First-principles data

HSE06 predicts that CsCl-type TmCd has a Debye temperature T$_D$ of 216 K. r²SCANh gives InP (indium(III) phosphide) a Debye temperature T$_D$ of 310 K. As measured, it has a Debye temperature of 424 K (zincblende, 200 K, calorimetric). PBE0 predicts that YbB6 (Pm-3m) has a Debye temperature T$_D$ of 631 K. When YbB6 (Pm-3m) is measured, the Debye temperature is 265 K (298 K, from elastic constants, derived from measured elastic constants). HSEsol gives α-lanthanum sesquisulfide a Debye temperature T$_D$ of 318 K. As measured, it has a Debye temperature of 317 K (α). r²SCAN0 gives rock-salt lead(II) telluride a Debye temperature T$_D$ of 188 K. When it is measured, the Debye temperature is 130 K (calorimetric). r²SCANh gives chalcopyrite copper indium telluride a Debye temperature T$_D$ of 207 K. In the lab, it shows a Debye temperature of 195 K (chalcopyrite). HSE06+D3 gives monoclinic KLuW a Debye temperature T$_D$ of 339 K. Experimentally, it has a Debye temperature of 303 K (calorimetric, T^3 term of the low-temperature heat capacity). B3LYP gives rock-salt RbBr (Fm-3m) a Debye temperature T$_D$ of 135 K. As measured, it has a Debye temperature of 132 K (calorimetric, from heat capacity at T near half the Debye temperature). r²SCAN0 gives C15 HfZn$_2$ (Fd-3m) a Debye temperature T$_D$ of 383 K. When it is measured, the Debye temperature is 289 K (cubic Laves phase, MgCu2 type, polycrystal, calorimetric, at 0 K, zero field). r²SCANh predicts that B$_4$C (boron carbide) (Cm) has a Debye temperature T$_D$ of 1564 K. Measurements on B4C (R-3m) find a Debye temperature of 1370 K (calorimetric). r²SCAN0 gives CaMgSi (calcium magnesium silicide) (Pnma) a Debye temperature T$_D$ of 522 K. r²SCAN0 predicts that chalcopyrite zinc germanium arsenide has a Debye temperature T$_D$ of 349 K. In the lab, it shows a Debye temperature of 263 K (from elastic constants). HSEsol gives yttrium nickel germanide (YNiGe$_3$) (Cmmm) a Debye temperature T$_D$ of 425 K. Experimentally, it has a Debye temperature of 236 K (from the heat capacity, on a single crystal). HSEsol predicts that fluorite-type cobalt disilicide (Fm-3m) has a Debye temperature T$_D$ of 559 K. Experimentally, it has a Debye temperature of 520 K (calorimetric, low-temperature specific heat). PBE0 gives alpha-titanium aluminum carbide 312 a Debye temperature T$_D$ of 835 K. In experiments on it, the Debye temperature is 765 K (312 MAX phase, calorimetric). r²SCAN0 gives A15 vanadium-gallium a Debye temperature T$_D$ of 494 K. Measurements on it find a Debye temperature of 310 K (A15, calorimetric). HSE06 gives chalcopyrite cadmium tin phosphide a Debye temperature T$_D$ of 295 K. Experimentally, it has a Debye temperature of 264 K (chalcopyrite). HSEsol gives Si (silicon) a Debye temperature T$_D$ of 656 K. Measurements on it find a Debye temperature of 645 K (cubic, single crystal). HSE06 predicts that alpha-calcium has a Debye temperature T$_D$ of 239 K. As measured, it has a Debye temperature of 239 K (0 to 4.1 K, calorimetric). r²SCAN0 gives grossular garnet Ca$_3$Al$_2$Si$_3$O$_{12}$ a Debye temperature T$_D$ of 851 K. Experiment gives it a Debye temperature of 816 K (single crystal, from elastic constants, mean sound speed from measured single-crystal elastic constants). r²SCANh predicts that ZrSiS (zirconium silicon sulfide) (P4/nmm) has a Debye temperature T$_D$ of 576 K. r²SCANh predicts that AlB2-type TaB2 (P6/mmm) has a Debye temperature T$_D$ of 662 K. In the lab, it shows a Debye temperature of 545 K. HSEsol predicts that cubic barium tin oxide has a Debye temperature T$_D$ of 529 K. Experiment gives it a Debye temperature of 522 K (cubic, ceramic, from elastic constants, about 95% dense, ultrasonic pulse-echo). HSE06+D3 gives LuNi$_2$B$_2$C (lutetium nickel borocarbide) (I4/mmm) a Debye temperature T$_D$ of 466 K. Experimentally, it has a Debye temperature of 360 K (calorimetric, specific heat). HSE06+D3 predicts that Mo$_3$Sb$_7$ (molybdenum antimonide) (Im-3m) has a Debye temperature T$_D$ of 322 K. In experiments on it, the Debye temperature is 283 K (polycrystal, calorimetric, relaxation calorimetry). HSEsol gives Mg2Pb (Fm-3m) a Debye temperature T$_D$ of 271 K. As measured, it has a Debye temperature of 244 K. r²SCANh predicts that yttrium cobalt boride (YCo$_3$B$_2$) (P6/mmm) has a Debye temperature T$_D$ of 637 K. When YCo3B2 (P6/mmm) is measured, the Debye temperature is 573 K (calorimetric, specific heat). HSE06 predicts that chalcopyrite copper indium diselenide has a Debye temperature T$_D$ of 234 K. Experiment gives it a Debye temperature of 218 K (chalcopyrite). B3LYP gives Li2MoO4 (R-3) a Debye temperature T$_D$ of 365 K. r²SCAN0 gives intermetallic AuIn$_2$ (Fm-3m) a Debye temperature T$_D$ of 188 K. Experiment gives it a Debye temperature of 187 K. r²SCAN0 gives half-Heusler titanium cobalt antimonide a Debye temperature T$_D$ of 408 K. In the lab, it shows a Debye temperature of 416 K (polycrystal, from elastic constants, from speeds of sound). B3LYP predicts that Na$_2$Ti$_2$Sb$_2$O (I4/mmm) has a Debye temperature T$_D$ of 322 K. Experimentally, it has a Debye temperature of 209 K (calorimetric, low-temperature heat capacity fit).